First-principles data

Task: estimate the r2SCAN+rVV10 result for C6H6MnO6S (space group #62).
Answer: average volume per atom 10.8 A^3/atom
When it is measured, the volume is 11.22 Å³/atom (293 K, diffraction).

Q: What does r2SCAN+rVV10 give for KHgRuCl6 (space group #149)?
A: The E(VB) − E(VB−1) in the spin channel of the valence-band maximum is 0.06 eV.

Q: What does r2SCAN give for Ba4TiN4 (space group #2)?
A: The average volume per atom is 21.2 A^3/atom.

Q: What does r2SCAN give for Y4AlSb (space group F-43m)?
A: The Y 4d partial density of states at the Fermi level per eV per Y atom is 0.56, the Al 3p partial density of states at the Fermi level per eV per Al atom is 0.26, the Sb 5s partial density of states at the Fermi level per eV per Sb atom is 0.005 and the Sb 5p partial density of states at the Fermi level per eV per Sb atom is 0.054.